Simulation summary

## tetragonal CuCdPd$_2$O$_4$ [P4$_2$/mmc]
r2SCAN meta-GGA results
magnetic moment: 0.08 μB/atom

## rhombohedral W$_5$Os$_3$B$_2$C$_5$ [R3m], ISPIN = 1
r2SCAN meta-GGA results
formation energy: -0.08 eV/atom

## ScPtHg [F-43m]
r2SCAN meta-GGA results
volume: 21.9 Å³/atom

## tetragonal Mg$_5$Ni$_2$O$_8$ [P4$_2$/mmc]
r²SCAN+U results
density: 4.23 g/cm³
energy above competing phases: -3 meV/atom

## tetragonal Ca$_2$CuNiN$_2$ [P4$_2$/mnm]
r2SCAN meta-GGA results
volume: 14.9 Å³/atom

## CsEuCl3 [Pm-3m]
r²SCAN+rVV10 results
largest atomic moment: 6.84 μB
magnetisation: 0.47 T
lead of parallel spins over the best other order: 1 meV per magnetic atom

## monoclinic Ca$_2$Pt$_2$Ge [C2/c]
r2SCAN meta-GGA results
magnetic moment: 0.00 μB/atom

## cubic Li$_2$N$_3$ [Pm$\bar{3}$]
r2SCAN meta-GGA results
magnetic moment: 0.26 μB/atom

## monoclinic barium metatantalate [C2/m]
GGA-PBE results
volume: 16.1 Å³/atom

## monoclinic potassium magnesium orthovanadate [Cc]
r²SCAN+rVV10 results
magnetic moment: 0.00 μB/atom

## hexagonal cadmium monosulfide
HSEsol results
volume: 24.6 Å³/atom
lab value: volume = 25.12 Å³/atom (diffraction)

## orthorhombic BaSrNp$_2$O$_6$ [Cmmm]
r2SCAN meta-GGA results
volume: 16.6 Å³/atom

## cubic barium difluoride [Fm$\bar{3}$m]
an estimate of Eu²⁺'s light (r²SCAN+U ΔSCF and a learned potential's force constants) results
estimated Stokes shift of Eu²⁺: 0.23 eV
estimated width of Eu²⁺'s emission band at 300 K: 191 meV

## cubic TaCo$_2$Be [Fm$\bar{3}$m]
GGA-PBE results
volume: 11.9 Å³/atom

## monoclinic EuYO$_2$(OH)$_2$ [P2$_1$/m]
r²SCAN+rVV10 results
volume: 11.3 Å³/atom

## orthorhombic NiSbAs [Pmn2$_1$]
r2SCAN meta-GGA results
mismatch between the filled Ni d states and copper's: 0.42 eV

## Rb₂WBr₆Cl [I4₁/amd]
r2SCAN meta-GGA results
bulk modulus: 10 GPa

## rhombohedral V$_2$CO [R$\bar{3}$m]
GGA-PBE results
formation energy: -1.16 eV/atom

## HgSO4 [Pmn21]
HSE06 hybrid DFT results
calculated band gap: 3.19 eV
lab value: band gap = 4.13 eV (298 K, UV-Vis-NIR transmittance)

## MnI2 [Pnnm]
HSE06 hybrid DFT results
calculated least direct gap: 3.34 eV
density: 4.99 g/cm³
lab value: MnI2 (P-3m1): band gap = 4.4 eV (film, 1 layer, scanning tunnelling microscopy and spectroscopy), density = 5 g/cm³ (given as specific gravity)

## tetragonal LiZnIn$_2$P$_3$ [I$\bar{4}$m2]
r2SCAN meta-GGA results
magnetic moment: 0.00 μB/atom

## triclinic KNaMgTe$_2$ [P$\bar{1}$]
GGA-PBE results
density: 3.18 g/cm³
cohesive energy: 2.64 eV/atom

## orthorhombic CsKHgSe$_2$ [Pmc2$_1$]
r²SCAN+rVV10 results
formation energy: -1.01 eV/atom

## tetragonal MgTi$_2$O$_4$ [I4$_1$/a]
r²SCAN+U+rVV10 results
formation energy: -3.13 eV/atom